Crystal	Space group	Case	measured	Theory	Remark	Result
h-tungstia	P63/mcm	S(O) (next to 1 W), site fraction 1/18	undoped WO3 (monoclinic): band gap 2.6 eV (approximate value)	PBE0	-	calculated largest Eg near the Fermi energy 2.921 eV; calculated highest occupied to lowest unoccupied eigenvalue gap 2.921 eV
LaCrP2O8	P-3	Si substituting for P, 1 in 6	-	HSE06 hybrid DFT	-	calculated largest Eg near the Fermi energy 4.322 eV; calculated highest occupied to lowest unoccupied eigenvalue gap 0.497 eV; total magnetization of the cell 8 Bohr magnetons; maximum spin magnetic moment on a single atom 2.355 Bohr magnetons
zircon (ZrSiO4)	-	Mg(Si), site fraction 1/6	undoped ZrSiO4 (body-centred tetragonal, I41/amd): band gap 6.5 eV (approximate experimental value)	B1WC	-	calculated largest Eg near the Fermi energy 4.833 eV; calculated highest occupied to lowest unoccupied eigenvalue gap 0.000 eV; total magnetization of the cell 2 Bohr magnetons; maximum spin magnetic moment on a single atom 0.316 Bohr magnetons
BiAs3S6	P21/m	-	-	HSE06+D3(BJ)	-	calculated largest Eg near the Fermi energy 1.403 eV; calculated highest occupied to lowest unoccupied eigenvalue gap 1.403 eV
fergusonite yttrium orthoniobate	-	Br(O) (4-fold site), site fraction 1/16	undoped YNbO4 (monoclinic fergusonite, C2/c): band gap 4.55 eV (powder, UV-vis diffuse reflectance)	DD-RSH-CAM	-	calculated largest Eg near the Fermi energy 3.193 eV; calculated highest occupied to lowest unoccupied eigenvalue gap 2.444 eV; total magnetization of the cell 1 Bohr magnetons; maximum spin magnetic moment on a single atom 0.766 Bohr magnetons
BaRuO4F	C2/m	V(F)^0, 28-atom supercell	-	r2SCAN+rVV10	-	calculated largest Eg near the Fermi energy 1.948 eV; calculated highest occupied to lowest unoccupied eigenvalue gap 0.000 eV
tetragonal scheelite BiVO4	I41/a	-	-	RS-DDH	-	calculated largest Eg near the Fermi energy 3.353 eV; calculated highest occupied to lowest unoccupied eigenvalue gap 3.353 eV
ordered Hg0.6Zn0.4Se	Cm	Hg(Se)^0 (site 4 of 5), 30-atom supercell	-	HSE06 hybrid DFT	-	calculated largest Eg near the Fermi energy 0.349 eV; calculated highest occupied to lowest unoccupied eigenvalue gap 0.342 eV
Bi3SbO7	P-1	As(Bi) (6-fold site), site fraction 1/12	undoped Bi3SbO7 (P-1): band gap 2.71 eV (powder, UV-vis diffuse reflectance)	r2SCAN meta-GGA	-	calculated largest Eg near the Fermi energy 2.876 eV; calculated highest occupied to lowest unoccupied eigenvalue gap 2.876 eV
InSiTe3	P-31m	Pt(Te), site fraction 1/18	-	B1WC	-	calculated largest Eg near the Fermi energy 1.116 eV; calculated highest occupied to lowest unoccupied eigenvalue gap 1.116 eV
RaB2PbO6	R-3	-	-	DD-r2SCANH	-	calculated largest Eg near the Fermi energy 4.776 eV; calculated highest occupied to lowest unoccupied eigenvalue gap 4.776 eV
ordered Cs0.5Li0.5CuBr2	I222	-	-	SOGGA11-X	-	calculated largest Eg near the Fermi energy 5.697 eV; calculated highest occupied to lowest unoccupied eigenvalue gap 5.697 eV
indium manganese gallium fluoride InMnGaF6	P312	H(i)^0, 27-atom supercell	-	HSE06 hybrid DFT	-	calculated largest Eg near the Fermi energy 2.312 eV; calculated highest occupied to lowest unoccupied eigenvalue gap 1.292 eV; total magnetization of the cell 14 Bohr magnetons; maximum spin magnetic moment on a single atom 4.649 Bohr magnetons
bismuth indium iron oxide Bi2InFeO6	R3	V(Bi)^0 (site 1 of 2), 30-atom supercell	-	HSE06 hybrid DFT	-	calculated largest Eg near the Fermi energy 0.799 eV; calculated highest occupied to lowest unoccupied eigenvalue gap 0.000 eV; total magnetization of the cell 12 Bohr magnetons; maximum spin magnetic moment on a single atom 4.193 Bohr magnetons
beta-CsBiS2	P21/c	neutral S vacancy (6-fold site), 32-atom cell	undoped CsBiS2 (β, CsSbS2 type, P21/c): band gap 1.43 eV	r2SCAN+D4	-	calculated largest Eg near the Fermi energy 1.181 eV; calculated highest occupied to lowest unoccupied eigenvalue gap 1.181 eV
TlSe-type InGaTe2	I4/mcm	I substituting for Te, 1 in 16	-	HSE06 hybrid DFT	-	calculated largest Eg near the Fermi energy 0.294 eV; calculated highest occupied to lowest unoccupied eigenvalue gap 0.000 eV
lanthanum nickel zinc oxide La2NiZnO6	C2/m	V(O)^0 (5-fold site), 40-atom supercell	-	DFT (PBEsol)	doubtful	calculated largest Eg near the Fermi energy 0.202 eV
ordered Mg0.25Cd0.25Zn0.5Te	I-4	-	-	BLYP+U	-	calculated largest Eg near the Fermi energy 1.405 eV; calculated highest occupied to lowest unoccupied eigenvalue gap 1.405 eV
MgMnBi2S4Cl2	C2/m	V(S)^0 (4-fold site), 30-atom supercell	-	DD-r2SCANH	not the ground state	calculated largest Eg near the Fermi energy 1.792 eV; calculated highest occupied to lowest unoccupied eigenvalue gap 1.792 eV; total magnetization of the cell 15 Bohr magnetons; maximum spin magnetic moment on a single atom 4.532 Bohr magnetons
Mg2CdZnO4	Pm	neutral Mg vacancy (site 1 of 4), 32-atom cell	-	r2SCAN meta-GGA	-	calculated largest Eg near the Fermi energy 1.112 eV; calculated highest occupied to lowest unoccupied eigenvalue gap 0.237 eV
half-Heusler TiPtGe	F-43m	-	-	RS-DDH	-	calculated largest Eg near the Fermi energy 1.260 eV; calculated highest occupied to lowest unoccupied eigenvalue gap 1.260 eV
α-osmium tetraphosphide	P21/c	-	band gap 0.4 eV (r, CdP4 type, powder, 300 to 500 K, thermal gap, twice the resistivity activation energy, resistivity vs temperature)	r2SCAN meta-GGA	-	calculated largest Eg near the Fermi energy 0.829 eV; calculated highest occupied to lowest unoccupied eigenvalue gap 0.829 eV
vesignieite (BaH2Cu3V2O10)	C2/m	S(O) (site 1 of 4), site fraction 1/20	-	r2SCAN0	not the ground state; doubtful	calculated largest Eg near the Fermi energy 3.702 eV; calculated highest occupied to lowest unoccupied eigenvalue gap 3.702 eV; total magnetization of the cell 2 Bohr magnetons; maximum spin magnetic moment on a single atom 0.816 Bohr magnetons
wolframite-type InVO4	P2/c	Al substituting for V, 1 in 4	-	HSE06 hybrid DFT	doubtful	calculated largest Eg near the Fermi energy 1.739 eV
chalcopyrite ZnGeAs2	I-42d, #122	Br at the As position, site fraction 1/16	undoped ZnGeAs2 (chalcopyrite, I-42d): band gap 1.15 eV (at Γ)	HSE06 hybrid DFT	-	calculated largest Eg near the Fermi energy 0.784 eV; calculated highest occupied to lowest unoccupied eigenvalue gap 0.784 eV
gallium aluminum antimonide Ga6AlSb7	P1	V(Ga)^0 (site 3 of 6), 28-atom supercell	-	HSE06 hybrid DFT	-	calculated largest Eg near the Fermi energy 0.637 eV; calculated highest occupied to lowest unoccupied eigenvalue gap 0.000 eV
hexagonal chromium disilicide	-	Pd(Si), site fraction 1/18	undoped CrSi2 (P6222): band gap 0.35 eV	r2SCAN meta-GGA	-	calculated largest Eg near the Fermi energy 0.350 eV; calculated highest occupied to lowest unoccupied eigenvalue gap 0.000 eV
chalcopyrite copper gallium ditelluride	I-42d	Sb(Cu), site fraction 1/8	CuGaTe2 (I-42d): band gap 1.24 eV (300 K, p-type)	HSE06 hybrid DFT	-	calculated largest Eg near the Fermi energy 0.636 eV; calculated highest occupied to lowest unoccupied eigenvalue gap 0.000 eV
ordered W0.75Mo0.25SeTe	P-6m2	Sb(Mo), site fraction 1/4	-	r2SCAN0	doubtful: the moment doesn't fit the electron count, so bands are partly filled on this k-mesh	calculated largest Eg near the Fermi energy 0.243 eV; calculated highest occupied to lowest unoccupied eigenvalue gap 0.000 eV; total magnetization of the cell 0.500 Bohr magnetons; maximum spin magnetic moment on a single atom 0.159 Bohr magnetons
ordered In0.25Al0.75As0.25Sb0.75	Pm	As(Sb)^0 (next to 4 Al), 32-atom supercell	-	DD-r2SCANH	-	calculated largest Eg near the Fermi energy 0.950 eV; calculated highest occupied to lowest unoccupied eigenvalue gap 0.950 eV
ordered Mg0.25Cd0.375Zn0.375S	Pm	-	-	RS-DDH	-	calculated largest Eg near the Fermi energy 3.206 eV; calculated highest occupied to lowest unoccupied eigenvalue gap 3.206 eV
SnSi11	C222	neutral Sn-on-Si antisite (site 5 of 5), 24-atom cell	-	HSE12	-	calculated largest Eg near the Fermi energy 1.043 eV; calculated highest occupied to lowest unoccupied eigenvalue gap 1.043 eV